Mg4Ag3Ga [P4/mmm, No. 123]; r2SCAN+rVV10; computed bandgap energy: 0.00 eV
Ca2Ru3O8 (110) [C2/m, No. 12], thickness t = 5.0 Å; HSE06 (remark: doubtful); computed bandgap energy: 1.47 eV
CaLa2Ir, thin film exposing the (11-20) face, ~8 Å thick, indexed on the ordered crystal's axes, outermost Ca replaced by Y; HSE06; computed bandgap energy: 0.00 eV
Sr2Cu2ZnO2S2 [I4/mmm, No. 139]; MS-PBEl; computed bandgap energy: 0.90 eV; vs lab value: band gap 2.5 eV
BaPbAlBiO6 [F-43m, No. 216]; M06-SX; computed bandgap energy: 2.20 eV
Tl2MnSiSe4 (100) [I-42m, No. 121], thickness t = 11.9 Å; HISS (remark: not the ground state); computed bandgap energy: 1.30 eV
VWRh4 [P2/m, No. 10]; HSE06; computed bandgap energy: 0.00 eV
TiIrP [P-62m], (10-10) surface, 10.7 Å film; HSE06; computed bandgap energy: 0.00 eV